Experiment gives ZnS (F-43m) a band gap of 3.68 eV (zinc blende, direct, bulk).
Q: What does GGA-PBEsol give for zinc-blende ZnS?
A: The calculated E_g is 2.09 eV.

Task: estimate the r²SCAN result for the (11-20) facet of Ti4BiN2S (P-6m2) (thickness t = 8.0 Å).
Answer: γ_surf 1.42 J m-2

Task: estimate the HSE03+SOC result for the (010) facet of TiPt2 (Immm) (thickness t = 5.7 Å) (remark: doubtful: it includes the strain energy of another functional's geometry).
Answer: γ_surf 2.71 J m-2

Task: estimate the LC-ωPBE result for In2Ta2CO7 (P-1) (closely spaced dopants) (remark: doubtful: it includes the strain energy of another functional's geometry).
Answer: pair binding energy (negative = bound) -5.497 eV

Task: estimate the GGA-PBEsol result for the neutral N self-interstitial (N_i) in Sc2SnN (P6_3/mmc) (32-atom simulation cell).
Answer: displacement d_max of the most displaced host atom 0.393 angstrom

Q: What does r²SCAN give for a P dopant on an O site (PO) in rhombohedral LaGaO3 (4.17% P doping)?
A: The total magnetic moment per cell is 1 μ_B and the maximum local spin moment is 0.356 μ_B.

Task: estimate the r²SCAN result for the (100) facet of CaAuBi2 (I4/mmm) (thickness t = 9.4 Å).
Answer: density of states within about 0.2 eV of the Fermi energy 0.366 states/eV per atom

Q: What does HSE give for a (100)-oriented film of AuIn3 (thickness ~10 Å, Cu replacing the outermost In atoms) (remark: doubtful: the cells may differ in a second way, such as a distortion that only some of them made, so their differences needn't come from the stated change)?
A: The density of states within about 0.2 eV of the Fermi energy is 0.402 states/eV per atom.

Task: estimate the HSE result for ZrNi2Cu (I4/mmm).
Answer: density of states within about 0.4 eV of the Fermi energy 0.316 states/eV per atom

Q: What does GGA-PBEsol give for a Rh dopant on a Fe site (RhFe) in CoFe (Pm-3m) (1/16 substitution)?
A: The density of states within about 0.4 eV of the Fermi energy is 0.841 states/eV per atom, the spin polarisation near the Fermi level is -60.40 % and the maximum local spin moment is 2.710 μ_B.

Q: What does AM05 give for a Hf dopant on an Y site (HfY) (site 1 of 3) in Y6NiI10 (P-1) (1/12 substitution) (remark: doubtful: it includes the strain energy of another functional's geometry)?
A: The substitution energy is 1.96 eV.

Task: estimate the vdW-DF3-opt1 result for the (001) surface of BaSe3 (Cmcm) (14.6 Å film).
Answer: E_vac − E_VBM 4.53 eV

Task: estimate the r²SCAN result for the (001) facet of AgAl (Pmmn) (thickness t = 14.2 Å).
Answer: average distance from each atom to its closest neighbor 2.697 angstrom, slab thickness between the outermost nuclei 13.05 angstrom and minimum nearest-neighbour distance 2.641 angstrom

In the lab, MgAl2O4 (Fd-3m) shows a shear modulus of 108 GPa. In the lab, MgAl2O4 (spinel, Fd-3m) shows a Young's modulus of 260 GPa (298 K), a Poisson's ratio of 0.26 (ceramic, Raytran spinel), a longitudinal speed of sound of 9730 m/s, or 9.73 km/s (polycrystal), a transverse speed of sound of 5.502 km/s (single crystal, 298 K, natural ordered spinel, isotropic average from single-crystal elastic constants, resonant ultrasound) and a Debye temperature of 863 K (single crystal, 298 K, from elastic constants, Hill average from single-crystal elastic constants, ultrasonic pulse).
Task: estimate the rigid-ion Morse (force field) result for calcium titanate-type MgAl2O4.
Answer: G_Hill 113.8 GPa, modulus of elasticity (Hill average) 293.6 GPa, VRH Poisson's ratio 0.290, polycrystalline longitudinal sound velocity 9.850 km s⁻¹, S-wave velocity of the polycrystalline material 5.356 km s⁻¹ and θ_D from elastic constants 871.5 K

Task: estimate the vdW-DF-cx result for the (11-20) facet of PdCu2Sn2 (P-6m2) (thickness t = 8.8 Å) (remark: doubtful).
Answer: density of states within about 0.2 eV of the Fermi energy 0.491 states/eV per atom

Task: estimate the HSE12s+SOC result for the (010) facet of GaAl2P2Sb (Cm) (thickness t = 10.0 Å).
Answer: calculated E_g 1.39 eV

Experimentally, bulk Al2O3 (phase not stated) has a band gap of 8.7 eV (approximate value).
Q: What does HSEsol give for the (010) surface of Al2O3 (C2/c) (8.6 Å film)?
A: The calculated E_g is 5.19 eV.

Task: estimate the GGA-PBEsol result for a neutral Fe vacancy (site 2 of 2) in angelellite (Fe4As2O11) (P-1) (34-atom cell, from the pure elements) (remark: not the ground state).
Answer: E_form 3.19 eV

Q: What does r²SCAN+D3(BJ) give for a sheet of GaGeSe (R-3m) (1 layer)?
A: The E_vac − E_VBM is 5.14 eV.

Task: estimate the LDA result for a Mo dopant on a vanadium site (Mo_V) in VSe (Cmcm) (1/16 substitution) (remark: doubtful: it includes the strain energy of another functional's geometry).
Answer: substitution energy 1.20 eV

Task: estimate the LDA result for As substituting for Sb (site 4 of 4) in Sb4Te3 (C2/m) (1 in 24).
Answer: substitution energy 0.34 eV

Task: estimate the r²SCAN result for Co5Pt2Ni (R3m).
Answer: density of states within about 0.4 eV of the Fermi energy 0.909 states/eV per atom, spin polarisation near the Fermi level -64.95 % and maximum local spin moment 2.076 μ_B

Q: What does r²SCAN give for a neutral B vacancy (VB) in Pd6Ag2B (Fm-3m) (36-atom simulation cell) (remark: doubtful)?
A: The density of states within about 0.4 eV of the Fermi energy is 0.637 states/eV per atom.

Task: estimate the PET-MAD-S 1.6 (machine-learned potential) result for ordered Mg0.25Cd0.75S (P-4m2).
Answer: mean atomic volume 24.7 Å3/atom

Q: What does r²SCAN give for Hf2VCN2 (P3m1)?
A: The lattice parameter along the a axis is 3.171 angstrom and the c lattice constant is 7.530 angstrom.

Task: estimate the PBEsol+SOC result for CmCl3 (P6_3/m).
Answer: maximum local spin moment 6.483 μ_B and largest orbital moment magnitude on any atom 0.089 μ_B

As measured, Zn2Mo3O8 (P63mc) has a band gap of 1.55 eV (single crystal, photoelectrochemical photocurrent spectrum).
Q: What does MS0 give for Zn2Mo3O8 (P6_3mc) (remark: doubtful: a label or description may not fit the structure that was computed)?
A: The calculated widest DOS gap near the Fermi level E_F is 0.930 eV and the calculated HOMO-LUMO gap is 0.930 eV.

Task: estimate the r²SCAN result for the (11-20) facet of Pb2CdSeTe2 (P3m1) (thickness t = 6.6 Å).
Answer: γ_surf 0.36 J m-2

Q: What does GGA-PBEsol give for the (010) facet of Mg6S5Se (C2/m) (thickness t = 11.1 Å)?
A: The γ_surf is 1.04 J m-2.

Task: estimate the LDA result for a neutral Al vacancy (VAl) in AlSnS2 (R-3m) (vs. pure elements, 28 atoms/cell) (remark: doubtful: it includes the strain energy of another functional's geometry).
Answer: E_form 3.89 eV

Task: estimate the BEEF-vdW result for neutral antisite Ge on the In sublattice (GeIn) in InNiGe (F-43m) (vs. pure elements, 24 atoms/cell) (remark: doubtful: it includes the strain energy of another functional's geometry).
Answer: E_form -0.34 eV

Task: estimate the r²SCAN+rVV10 result for a Pb dopant on an In site (PbIn) (6-fold site) in a sheet of In3Se4 (1/12 substitution).
Answer: substitution energy 0.24 eV